First-principles data

formula; symmetry; system; lab value; theory; remark; result
corundum-type indium sesquioxide; R-3c, #167; (0001) facet, film 9.8 angstroms in thickness; In2O3 (Ia-3): electron affinity 4.45 eV; HSE06@PBE; -; electron affinity χ 4.98 eV
GeBi2Te4; R-3m, #166; nanosheet, 2 monolayers; -; HSE06 hybrid DFT; -; electron affinity χ 4.18 eV
TiGeSi; C2/c, #15; -; -; GGA-PBE; doubtful: it includes the strain energy of another functional's geometry; formation energy -0.46 eV/atom
phi-AgIn2; -; (101) facet, film 4.5 angstroms in thickness; bulk AgIn2 (C16, I4/mcm): band gap 0 eV (a metal, no gap); GGA-PBEsol; -; calculated band gap 0.00 eV
AuGaAl; I-4m2, #119; neutral Au-on-Ga antisite, +4.5% biaxial strain in the (001) plane, 24-atom supercell; -; GGA-PBEsol; -; electronic density of states near the Fermi level (within about 0.4 eV) 0.324 states/eV per atom
InAl5; C2/m, #12; (010) facet, film 9.1 angstroms in thickness; -; GGA-PBE; -; surface energy per unit area 0.91 J/m2
Na4SiGeS4O2; Cm; -; -; GGA-PBEsol; -; average electron effective mass 0.41 m₀
CsAgF3; I4/mcm; -; -; GGA-PBEsol; -; calculated band gap 0.00 eV
hexagonal lanthanum oxysulphide; -; (10-11) facet, film 9.3 angstroms in thickness; -; DFT-LDA; -; VBM depth below vacuum 5.02 eV
W3SeS5; -; nanosheet; -; r2SCAN meta-GGA; -; formation energy -0.85 eV/atom
baddeleyite-type NbNO; P21/c, #14; (010) facet, film 5.0 angstroms in thickness; NbNO (P21/c): band gap 2.1 eV (film); r2SCAN meta-GGA; -; calculated band gap 1.20 eV
Hf5CPN3; Cm; -; -; LAK; doubtful: it includes the strain energy of another functional's geometry; formation energy -1.40 eV/atom
CuBiOTe; P4/nmm, #129; (100) facet, film 4.0 angstroms in thickness; -; r²SCAN+rVV10; -; VBM depth below vacuum 3.74 eV
B-niobia; -; neutral Nb vacancy, cell size N_atoms = 28; -; GGA-PBE; -; total spin magnetic moment of the cell 5 μB
Ti2ZrS6; P-3m1, #164; neutral Zr-on-Ti antisite, 36-atom simulation cell, with respect to the elemental phases; -; PBE+D3(BJ); -; E_f -0.74 eV
Pb2PF; R-3m, #166; -; -; rSCAN; -; electronic density of states near the Fermi level (within about 0.4 eV) 0.042 states/eV per atom